First-principles data

At the PET-MAD-S 1.6+D3(BJ) (machine-learned potential) level, rock-salt SrTe [Fm-3m] shows a volume of 36.7 Å³/atom. At the DFT-PBEsol level, Ga2AlP3 (gallium aluminum phosphide) [P3m1, no. 156] shows a volume of 20.2 Å³/atom. At the MACE-MPA-0 (machine-learned potential) level, TiMo3 intermetallic [R-3m, no. 166] shows a volume of 15.9 Å³/atom. According to MACE-MPA-0 (machine-learned potential), RuAl2B6 (ruthenium aluminum boride) [R-3m, no. 166] has a volume of 8.4 Å³/atom. At the SevenNet-0 (machine-learned potential) level, SrPbBiTaO6 [Amm2, no. 38] (Amm2 ordered phase, 100% dissimilar pairs) shows a volume of 17.6 Å³/atom. At the DFT-PBEsol level, WMoO6 [C2/m] shows a volume of 12.8 Å³/atom. At the PET-OMat-S (machine-learned potential) level, Al4InN5 [Immm] shows a volume of 9.4 Å³/atom. At the PET-OMat-S (machine-learned potential) level, KS (potassium sulfide) [P-62m, no. 189] shows a volume of 31.5 Å³/atom. At the PET-OMat-S (machine-learned potential) level, CoFe [Cmmm] (at 2 GPa) shows a volume of 11.3 Å³/atom. Measurements on CoFe (Pm-3m) at ambient pressure find a volume of 11.66 Å³/atom (diffraction). According to DFT (LDA), WTaNbC3 [P3m1] has a volume of 10.6 Å³/atom. According to MACE-MPA-0 (machine-learned potential), Mg4GeSiO8 [P3m1, no. 156] ((0001) biaxial strain, ε = -1.5%) has a volume of 10.8 Å³/atom. According to PET-MAD-S 1.6 (machine-learned potential), Zr3GeO8 [P4/mmm] (at 4.5 GPa) has a volume of 10.3 Å³/atom. In the lab, Zr3GeO8 (I-42m) at ambient pressure shows a volume of 10.91 Å³/atom (diffraction). According to DFT-PBE, MgGeN2 [R-3m] has a volume of 9.7 Å³/atom. At the DFT-PBE level, alpha-Ga2O3 shows a volume of 10.1 Å³/atom. Measurements on Ga2O3 (C2/m) find a volume of 10.44 Å³/atom (273 K, diffraction). According to DFT-r2SCAN, Li2CuSb (lithium copper antimonide) [F-43m, no. 216] has a volume of 15.7 Å³/atom. At the SevenNet-0 (machine-learned potential) level, Ge3HfF10 [Pmmm, no. 47] shows a volume of 12.3 Å³/atom.